Simulation summary

Formula; Symmetry; System; Theory; Remark; Result; lab value
wurtzite-stannite Cu2CdSiS4; -; -; PBE0; -; "lattice parameter a 7.637 angstrom; cell length b 6.504 angstrom; cell length c 6.265 angstrom"; a = 7.6, b = 6.48, c = 6.25 Å (diffraction, on the paper's own axes)
hcp hafnium metal; -; -; r2SCAN0; -; "aggregate shear modulus 81.5 GPa; isotropic Young's modulus 198 GPa; polycrystalline Poisson's ratio ν 0.218; elastic modulus C11 220 GPa; elastic modulus C12 67.8 GPa; elastic modulus C13 58.4 GPa"; shear modulus = 56 GPa (hcp, polycrystal, 298 K), Young's modulus = 138 GPa (hexagonal, 298 K), Poisson's ratio = 0.3 (97.0 wt% Hf, 2.8 wt% Zr), C11 = 181 GPa (hcp, single crystal), C12 = 77.2 GPa (hcp, single crystal, 298 K, contains 4.1 mass% Zr), C13 = 66.1 GPa (hcp, single crystal, 298 K, contains 4.1 mass% Zr)
caesium silver bismuth bromide; Fm-3m; -; DFT-LDA; -; "elastic modulus C33 59.1 GPa; elastic modulus C44 7.7 GPa; elastic modulus C66 7.7 GPa"; C44 = 10.1 GPa (single crystal, 293 K, Brillouin light scattering)
DyNiSb; F-43m; -; r2SCAN0; -; volume 21 Å3/atom; volume = 20.92 Å³/atom (diffraction)
Mg10Si3O14(OH)4; Pnn2; -; HSEsol; -; calculated smallest direct gap 7.19 eV; -
PdCrO2; R-3m; -; rev-vdW-DF2; -; "elastic modulus C33 512 GPa; elastic modulus C44 48.4 GPa; elastic modulus C66 59.3 GPa"; -
olivine-type cadmium orthogermanate; -; -; rVV10; -; volume 14 Å3/atom; volume = 13.54 Å³/atom (diffraction)
fluorite uranous oxide; -; -; PBE0; -; lattice parameter a 5.462 angstrom; a = 5.47 Å (cubic)
zircon-type yttrium(III) phosphate; -; -; MS2; -; formation energy per atom -3.1 eV/atom; -
gamma-trigermanium tetranitride; -; -; BLYP; -; lattice parameter a 8.413 angstrom; a = 8.213 Å (γ, spinel)
Na2ZnGe2S6; Cc; r2SCAN-optimized structure; r2SCAN0; -; calculated smallest direct gap 4.45 eV; band gap = 3.25 eV
carlinite (dithallium sulfide); -; -; revPBE; -; volume 53 Å3/atom; volume = 28.71 Å³/atom (diffraction)
defect chalcopyrite cadmium gallium sulfide; I-4; r2SCAN-optimized structure; G0W0@r2SCAN; -; calculated smallest direct gap 3.71 eV; smallest direct gap = 3.25 eV (thiogallate, 300 K, forbidden transition, optical)
chalcopyrite silver thioaluminate; -; r2SCAN-optimized structure; evGW0; -; calculated smallest direct gap 3.64 eV; band gap = 3.13 eV (chalcopyrite)
O'3-sodium nickel dioxide; -; -; BEEF-vdW; -; "lattice parameter a 5.524 angstrom; cell length b 2.873 angstrom; cell length c 5.652 angstrom; crystallographic angle β 111.69 °"; a = 5.319, b = 2.845, c = 5.583 Å (Rietveld refinement of powder X-ray and neutron diffraction, on the paper's own axes)
antifluorite sodium monoxide; -; -; BEEF-vdW; -; formation energy per atom -1.3 eV/atom; formation enthalpy = -418 kJ/mol, or -1.444 eV/atom (298 K, NIST-JANAF thermochemical tables)
EuMg2Sb2; P-3m1; -; r2SCAN+rVV10; -; calculated electronic band gap 0.1 eV; -
Ti2AlC MAX phase; -; -; OFR2; the same as without the splitting, since it is a metal in OFR2; NAC-corrected ω_max at Γ 650 1/cm; -
Mn5Si3-type Zr5Si3; -; -; SCAN; -; "vL 6.57 km s⁻¹; transverse elastic wave velocity 3.90 km s⁻¹; Debye temperature 479 K"; Debye temperature = 434 K (calorimetric, low-temperature specific heat)
dysprosium orthovanadate; I41/amd; -; GGA-PBEsol; 4f levels left out; calculated electronic band gap 2.9 eV; band gap = 3.72 eV (powder, diffuse reflectance)
B2 RuGa; Pm-3m; -; optB86b-vdW; -; formation energy per atom -0.3 eV/atom; formation enthalpy = -70.8 kJ/mol, or -0.3669 eV/atom (powder, high-temperature direct synthesis calorimetry)
2-manganese tetraphosphide; -; -; rev-vdW-DF2; -; total magnetic moment per atom 0.0 μ_B/atom; -
FeSb2O4; P42/mbc; -; rVV10; without LO-TO splitting; highest Γ-point phonon frequency 612 1/cm; highest zone-centre phonon = 709 cm⁻¹ (polarised Raman)
zincblende cadmium(II) telluride; -; -; revPBE; -; calculated smallest direct gap 0.60 eV; band gap = 1.45 eV (bulk)